[GGA-PBE] platinum disulfide (Fd3̄m, no. 227): calculated smallest valence-to-conduction band gap at the same k-point = 1.352 eV
[PW91] Al₂NAs (Pm, no. 6): D(E) averaged from about 0.4 eV below to about 0.4 eV above EF = 0.077 states/eV per atom
[WC] Ba₂TiSnO₆ (Fm3̄m, no. 225): calculated smallest valence-to-conduction band gap at the same k-point = 2.945 eV
[GW (G₀W₀@PBE)] NaI (Fm-3m), at 2 GPa: calculated band gap = 5.8 eV [expt.: NaI (Fm-3m) at ambient pressure: band gap = 5.9 eV (at an uncertain temperature)]
[LDA] α-quartz silica, (0001) in-plane biaxial strain of -1%: cell volume per atom = 12 Å3/atom [expt.: unstrained SiO2 (P3121): volume = 12.62 Å³/atom (diffraction)]
[r²SCAN] Ag₂Cu₂Al (Immm, no. 71), (100) in-plane biaxial strain of +2.4%: D(E) averaged from about 0.2 eV below to about 0.2 eV above EF = 0.252 states/eV per atom, energy difference ΔE with respect to the unstrained lattice = 7.680 meV/atom, mean in-plane stress (negative in compression) = 3.748 GPa
[rev-vdW-DF2] hexagonal palladium silicide: D(E) averaged from about 0.2 eV below to about 0.2 eV above EF = 0.233 states/eV per atom
[PET-OMat-S (machine-learned potential)] ZrTi₂TaSi₈ (C222, no. 21): G_VRH = 102.1 GPa, Hill-averaged Young's modulus = 246.8 GPa, VRH Poisson's ratio = 0.208, isotropic aggregate VP = 7.111 km/s, transverse elastic wave velocity in the polycrystal = 4.316 km/s, θD from the mean sound velocity = 576.3 K
[r²SCAN] MgCdS₂ (P4/mmm, no. 123): cell volume per atom = 19 Å3/atom
[GGA-PBE] Ti3VO8 (Cm): heat of formation = -2.9 eV per atom
[PET-OMat-S (machine-learned potential)] TlAlPAs (Pmn2₁, no. 31): heat of formation = -0.2 eV per atom
[MACE-MPA-0 (machine-learned potential)] MnFePtNi (Pmmm), +2% biaxial strain in the (100) plane, other dimensions held (remark: not the ground state): energy difference ΔE with respect to the unstrained lattice = 12.61 meV/atom, mean in-plane stress (negative in compression) = 7.291 GPa
[WC] ferroelectric sodium nitrite: calculated smallest valence-to-conduction band gap at the same k-point = 2.626 eV [expt.: optical gap = 3.22 eV (77 K, optical absorption onset)]
[GGA-PBEsol] Zn2BTaAs4 (I-4): heat of formation = 0.1 eV per atom
[rVV10] WMo₃Se₄Te₄ (P3m1, no. 156): heat of formation = -0.3 eV per atom
[rVV10] ε-molybdenum trioxide: cell volume per atom = 13 Å3/atom [expt.: MoO3 (Pnma): volume = 12.69 Å³/atom (diffraction)]
[optB88-vdW] Pb₂Cd₃ZnSe₆ (P4/mmm, no. 123), pressure: 1 GPa: D(E) averaged from about 0.4 eV below to about 0.4 eV above EF = 0.192 states/eV per atom
[PW91] SnPtS2Se2, sheet, +0.8% biaxial strain in its plane: calculated band gap = 0.9 eV
[B3LYP] BaSnTi₂O₇ (Imma, no. 74): calculated band gap = 3.0 eV
[GGA-PBEsol] SnSiO4 (C2/m), +2% biaxial strain in the (100) plane, other dimensions held: calculated smallest valence-to-conduction band gap at the same k-point = 2.621 eV
[rev-vdW-DF2] WCrTe₄ (P6̄m2, no. 187), under biaxial strain of +2.4% in the (0001) plane, other dimensions fixed: magnetization M = 0.3 μB per atom
[GFN1-xTB (tight binding)] Ge2Si5C5 (P3m1), at 0.5 GPa (remark: doubtful: it relaxed to a cell whose proportions differ from the given one's by over 8%): cell volume per atom = 14 Å3/atom
[PET-OMAD-S (machine-learned potential)] Al₇As₆Sb (I4̄m2, no. 119): bulk modulus = 64 GPa
[PBEsol+D3(BJ)] NaGe₅ (P4̄2₁m, no. 113): D(E) averaged from about 0.4 eV below to about 0.4 eV above EF = 0.201 states/eV per atom